Q: What does PET-OMat-S (machine-learned potential) give for M'-TaDyO4 (+2% biaxial strain in the (010) plane, other dimensions held)?
A: The elastic strain energy is 12.55 meV/atom and the average in-plane stress (σxx + σyy)/2 (tensile > 0) is 7.624 GPa.

Q: What does PET-OMat-S (machine-learned potential) give for monoclinic ordered Ge0.5Si0.5O2 (P21) (-1% biaxial strain in the (001) plane) (remark: without LO-TO splitting)?
A: The ω_max(Γ) is 1129 cm^-1.

Task: estimate the DFT (PBE) result for tetragonal Hg4RbAs3 (P4/mmm).
Answer: calculated energy gap 0.00 eV

Q: What does DFT (PBE) give for monoclinic H2YGaO4 (Pm) (-2% biaxial strain in the (001) plane)?
A: The calculated min. direct gap is 3.436 eV.

Task: estimate the rev-vdW-DF2 result for tetragonal MoVO5 (P4/n) (-1.2% biaxial strain in the (001) plane).
Answer: calculated energy gap 0.00 eV
Experimentally, unstrained MoVO5 (P4/n) has a band gap of 1.6 eV (photoacoustic spectroscopy).

Task: estimate the PET-OMat-S (machine-learned potential) result for CuInPI (I212121).
Answer: formation energy -0.19 eV atom⁻¹

Task: estimate the DFT (PBE) result for monoclinic CrHf3N4 (C2/m).
Answer: DOS within ~0.2 eV of EF 0.253 states/eV per atom, spin polarization P close to the Fermi level -51.19 % and maximum spin magnetic moment on a single atom 1.045 Bohr magnetons

Task: estimate the PET-OMAD-S (machine-learned potential) result for MnP-type NiGe (+2.25% shear strain between [100] and [010]).
Answer: elastic strain energy 2.233 meV/atom and shearing stress 2.456 GPa